According to r2SCAN, K2Mn2Nb4O13 in C2/m has a highest spin moment of any atom of 4.500 Bohr magnetons.

According to PBE, RbSrI3 in Pnma has a calculated bandgap energy of 3.47 eV.

At the PBEsol level, Cs2RbAsBr6 in Fm-3m (+1.5% biaxial strain in the (001) plane) shows a calculated bandgap energy of 2.85 eV.

According to PBEsol, Ni3Sn4 in C2/m (+1.5% biaxial strain in the (001) plane) has a density of states within about 0.2 eV of the Fermi energy of 0.468 states/eV per atom.

According to PET-OMat-S (machine-learned potential), ordered Mg0.25Cd0.5Zn0.25S in P3m1 has a volume of 23.9 Å^3/atom.

At the r2SCAN level, ordered Hf0.5Zr0.5TaO4 in Pm (-3% uniaxial strain along [100]) shows an a-axis lattice constant of 5.232 angstrom, a cell length b of 3.322 angstrom, a unit cell dimension c of 7.841 angstrom, a volumetric mass density of 9.605 g/cc, an average nearest-neighbor distance of 2.062 angstrom and a minimum first-shell distance around Hf of 2.048 angstrom.

According to MACE-MPA-0 (machine-learned potential), BiSbS3 in Immm has a ΔE_f of -0.02 eV atom⁻¹.

According to PBE, Sc2AlN3 in Immm (+1% biaxial strain in the (001) plane) has a calculated bandgap energy of 0.53 eV.

At the SevenNet-0 (machine-learned potential) level, MnFeTi4O8 in F-43m (-2% biaxial strain in the (001) plane) shows a strain energy of 3.040 meV atom⁻¹ and an average in-plane stress (σ_xx + σ_yy)/2 (tensile > 0) of -2.248 GPa.

In experiments on Sn (Fd-3m), the C11 is 69 GPa (semiconducting form), the C12 is 29.3 GPa (inelastic neutron scattering) and the C44 is 36.2 GPa (gray tin, 300 K). According to CHGNet 0.3.0 (machine-learned potential), α-Sn has an elastic stiffness coefficient c11 of 38.17 GPa, an elastic stiffness coefficient c12 of 44.79 GPa and an elastic stiffness coefficient c44 of -9.79 GPa.

According to PET-MAD-S 1.6 (machine-learned potential), Al4PSb3 in Pmm2 has a volume of 27.0 Å^3/atom.

According to EAM (force field), W4Mo3 in Fmm2 has a compression modulus of 293 GPa.

According to MACE-MPA-0 (machine-learned potential), orthorhombic LaInO3 (+1.5% uniaxial strain along [010]) has a strain energy of 1.225 meV atom⁻¹ and a uniaxial stress (tension positive) of 1.779 GPa.

According to optB88-vdW, AsNbS4 in P-6m2 has a density of states within about 0.2 eV of the Fermi energy of 0.684 states/eV per atom.

According to PBEsol, Cu2AuAl in Fm-3m has an a-axis lattice constant of 6.009 angstrom, a volumetric mass density of 10.75 g/cc, an average nearest-neighbor distance of 2.602 angstrom, a minimum first-shell distance around Cu of 2.602 angstrom and a longest Cu–X distance (X = first-shell neighbor) of 2.602 angstrom.

According to PBEsol, SiGe5P8 in Cc has an average distance from the P site to its 3 nearest neighbors of 2.345 angstrom.